Crystal	Space group	Case	Method	Remark	Result	measured
Ni2Cs3Se4	P-1	-	r2SCAN	the magnetic order is undecided	magnetic moment 0.00 μB per atom	-
GeSbO7As	P-1	-	G0W0@r²SCAN	-	computed band gap by G0W0 5.40 eV	-
Ga5ZnHfP7	C222	-	RPBE	+2.93 eV on another face	adsorption energy of C by RPBE 2.53 eV	-
CsThIr3Ge3	P4/nmm	-	r²SCAN+rVV10	-	density 9.90 g/cm³; energy above competing phases 63 meV/atom; cohesive energy 5.87 eV/atom; states at Fermi level 0.39 per eV per atom	-
Na3TaO4	C2/m	-	r2SCAN	-	magnetic moment 0.00 μB per atom	-
WAs2	C2/m	(20-1) surface	r2SCAN	-	surface energy 0.57 J/m²	-
Ni4GeB	Pnma	-	r2SCAN	-	shear modulus 67 GPa; Young's modulus 182 GPa	-
bunsenite (nickel oxide)	-	-	HSE06	-	computed band gap 4.58 eV	optical gap = 3.8 eV (at an unstated temperature, by optical reflectance)
Sn4AuNi8Te8	P6_3/mmc	-	r2SCAN	-	volume 21.1 Å³ per atom	-
SnAl2CdAs4	I-4	-	r2SCAN	-	shear modulus 35 GPa; Young's modulus 89 GPa	-
W3Ti	Fm-3m	-	PBEsol	-	shear modulus 92 GPa; Young's modulus 248 GPa	-
ZnAl4Se3	Pmn21	-	r²SCAN+rVV10	-	bulk modulus 49 GPa	-
Ni2In-type calcium fluoride	-	-	r2SCAN	-	computed least direct gap 6.93 eV	CaF2 (Fm-3m): smallest direct gap = 12.1 eV (far-UV reflectance)
TaYN2	Pnma	(0 1 4) surface	r2SCAN	-	surface energy 2.01 J/m²	-
BiYSeS2	R3m	-	the study of doping limits (r²SCAN+rVV10, against HSE06's band edges)	-	p-type doping limit above the valence-band top 0.14 eV; n-type doping limit below the conduction-band bottom 0.31 eV	-
gallium antimonate (GaSbO4)	P2_1/c	-	G0W0 with spin-orbit coupling	-	computed band gap 3.75 eV	-
Bi6Ti4O17	P1	-	r2SCAN	-	magnetic moment 0.00 μB per atom	-
V2TiZnO8	C2/m	(1 1 -2) surface	r2SCAN	-	surface energy 0.54 J/m²	-
AlZr6Te	Cmcm	-	r2SCAN	-	magnetic moment 0.00 μB per atom	-
Na2CaCl4	Pbam	(111) surface	r2SCAN	-	surface energy 0.29 J/m²	-
GaAg6Ge	P-6m2	-	r2SCAN	-	bulk modulus 96 GPa	-
TcIn23Sc7MgS48	R3	(0001) surface	r2SCAN	-	surface energy 0.29 J/m²	-
CaMnB2O6	R-3	ion: Cu, by: interstitial, directions: 1	HSE06 (on a learned potential's structures, which DFT didn't relax again where its forces were small, with any size correction from that potential's own relaxations, and in HSE06's lattice)	-	migration barrier for interstitial Cu along the easiest path, by HSE06 0.14 eV	-
Hg2Fe2Ti3	I4/mmm	-	r2SCAN	the magnetic order is undecided	magnetic moment 0.00 μB per atom	-
Cu2O	C2/m	(11-1) surface	r²SCAN+U+rVV10	may be polar	surface energy 1.12 J/m²	-
GdNi3	P63/mmc	-	r2SCAN	-	volume 14.3 Å³ per atom	GdNi3 (R-3m): volume = 14.70 Å³/atom (diffraction)
PdPtInPb	Cmcm	(151) surface	r2SCAN	-	work function 4.38 eV	-
CsBaSb	Pnma	-	r²SCAN+rVV10	-	magnetic moment 0.00 μB per atom	-
In4Ni6Rb	P-3m1	-	r²SCAN+rVV10	the magnetic order is undecided	largest atomic moment 0.33 μB; magnetisation 0.10 T; size of the spin polarisation at Fermi level 22 %; lead of parallel spins over the best other order 0.0 meV per magnetic atom	-
Pt6Ir2WNb3	Pmm2	(1 1 3) surface	r2SCAN	-	surface energy 2.51 J/m²	-
Ru4GaAl4Ge	Pmma	-	r²SCAN-L	-	volume 13.8 Å³ per atom	-
barium cyanamide (BaCN2)	R3c	(11-20) surface	r2SCAN	-	surface energy 0.24 J/m²	-